DFT results

| Formula | Symmetry | Case | Functional | Remark | Calculated min. direct gap [eV] | observed |
|---|---|---|---|---|---|---|
| orthorhombic KIn(TeO3)2 | Pnma | - | hybrid DFT (HSE06) | - | 4.27 | - |
| AgAsSe2 | R-3m | - | r2SCAN+D4 | - | 0.95 | AgAsSe2 (rocksalt (B1), Fm-3m): band gap = 0.9 eV |
| orthorhombic Sr2SnS3F2 | Pnma | - | HSE06, corrected for spin-orbit coupling | - | 3.25 | - |
| delafossite CuGaO2 | R-3m | - | revTPSS | - | 1.63 | CuGaO2 (Pna21): band gap = 1.47 eV (powder, diffuse reflectance absorption edge) |
| cotunnite-type ThS2 | - | - | r2SCAN, corrected for spin-orbit coupling | - | 1.35 | - |
| A-type La2O3 | - | - | hybrid DFT (HSE06) | - | 5.40 | La2O3 (C-form, Ia-3): optical gap = 5.6 eV (film, onset of strong absorption, UV absorption edge) |
| VCl3 | R-3 | - | r2SCAN+rVV10 | - | 0.85 | VCl3 (R-3): band gap = 2.08 eV (film, 1 layer, 4.3 K, scanning tunnelling spectroscopy) |
| chalcopyrite ZnSnP2 | I-42d | - | r2SCAN0 | - | 2.65 | band gap = 1.45 eV (chalcopyrite, 300 K, direct, undoped) |
| orthorhombic CaSiN2 | Pbca | based on the r2SCAN crystal structure | HSE06 with spin-orbit coupling | - | 4.75 | optical gap = 4.16 eV (orthorhombic, powder, diffuse reflection spectrum) |
| orthorhombic Rb2CuVS4 (rubidium copper vanadium sulfide) | Fddd | - | AM05 | - | 1.56 | - |
| rhombohedral RbTbSe2 (rubidium terbium selenide) | R-3m | - | r2SCAN+rVV10 | 4f levels left out | 2.95 | - |
| 1:2 ordered perovskite Ba3MgNb2O9 | - | - | r2SCAN0 | - | 5.68 | - |
| Gd3Ga5O12 | Ia-3d | on the r2SCAN structure | HLE17 | - | 2.64 | band gap = 5.7 eV (garnet, 298 K) |
| lawrencite (FeCl2) | R-3m | - | r2SCANh | - | 2.47 | - |
| trigonal Cs3Bi2I6Cl3 | P-3m1 | structure from r2SCAN with the rVV10 vdW correction | PBEsol-1/2 | - | 2.68 | band gap = 2.07 eV |
| orthorhombic Gd4GaSbS9 | Aea2 | based on the r2SCAN crystal structure | hybrid DFT (HSE06) | - | 3.18 | band gap = 2.41 eV (orthorhombic) |
| rhombohedral NaInSe2 (sodium indium selenide) | R-3m | based on the r2SCAN crystal structure | CAM-B3LYP | - | 4.46 | - |
| orthorhombic Bi2ZnB2O7 | Pba2 | - | r2SCAN, corrected for spin-orbit coupling | - | 2.88 | - |
| monoclinic SnGeS3 | P2_1/c | structure from r2SCAN with the rVV10 vdW correction | DD-r2SCANH with spin-orbit coupling | - | 2.57 | band gap = 2.23 eV |
| orthorhombic SiSe2 | - | structure from r2SCAN with the rVV10 vdW correction | B3LYP | it relaxed far from the starting structure | 3.20 | - |
| cotunnite-type PbBr2 | - | structure from r2SCAN with the rVV10 vdW correction | B3LYP | - | 4.55 | optical gap = 3.97 eV (8 K, polarized reflectance) |
| cubic RuSe2 | - | - | r2SCANh | - | 1.48 | - |
| γ'-Bi2MoO6 | - | - | r2SCAN0 | - | 4.94 | - |
| orthorhombic Sr2Si5N8 | Pmn2_1 | based on the r2SCAN crystal structure | LAK | - | 3.87 | optical gap = 4.4 eV (approximate, reflection spectrum) |